Computed values

* Y3In3Se5S (Cm, No. 8): DFT-HSE06 calculated band gap 0.99 eV
* Cr3FeCo4 (Fmm2, No. 42): DFT-PBEsol calculated band gap 0.00 eV
* ZrSSe (P2/m, No. 10), free-standing 2D crystal, 2 layers: HSE06+D3 calculated band gap 1.25 eV; vs experiment: bulk ZrSSe (alloy, P-3m1): band gap 1.32 eV (optical absorption)
* Ru2CoCuAl4, (110)-oriented slab, about 8 Å thick, with Ag for the outermost Al: DFT-PBEsol calculated band gap 0.00 eV
* LiMn3Pt4Sn4 (P-43m, No. 215): HSE12s calculated band gap 0.00 eV
* Tl4InI5 (010) surface (Immm, No. 71), 6.9 Å film: DFT-HSE06 calculated band gap 3.18 eV
* WMo2Cr (110) surface (P4mm, No. 99), 6.5 Å film: DFT-r2SCAN calculated band gap 0.00 eV
* Sc3Cu (Immm, No. 71): DFT-r2SCAN calculated band gap 0.00 eV